## NaGaAs in C2/m, at 1.5 GPa
HSE results
remark: without LO-TO splitting
highest-frequency Γ mode without LO–TO splitting: 274 cm⁻¹

## CaMg2Pt3 in P4/mmm
HSE results
calculated Eg: 0.0 eV

## rhombohedral Ca3SiO5 in R3m, -2.4% biaxial strain in the (10-10) plane
AM05 results
calculated Eg: 3.4 eV

## Hf2Mo3Pt in R-3m
HSE results
E_form: -0.3 eV/atom

## Ag3PdNi in P2/m, at 4 GPa
MACE-MPA-0 (machine-learned potential) results
remark: without LO-TO splitting
highest-frequency Γ mode without LO–TO splitting: 216 cm⁻¹

## potassium peroxide in P63/mmc
DSH results
calculated Eg: 7.2 eV

## hafnium orthosilicate in P4/nbm
HSE results
calculated Eg: 5.8 eV
experiment: HfSiO4 (amorphous): band gap = 6.0 eV

## KAuS in Cmcm
GGA-PBEsol results
atomic volume: 27 Å^3/atom
experiment: volume = 26.89 Å³/atom (diffraction)

## Ga3B2As4Sb in R3m
GGA-PBEsol results
E_form: 0.0 eV/atom

## ilmenite-type calcium tin oxide
GGA-PBEsol results
E_form: -2.4 eV/atom

## CdCuSb2 in Amm2, on the lattice of AuCuSb2
HISS+SOC results
calculated Eg: 0.0 eV

## FeGa2Se4 in I-42m
GGA-PBEsol results
net magnetic moment μ: 0.0 μB per atom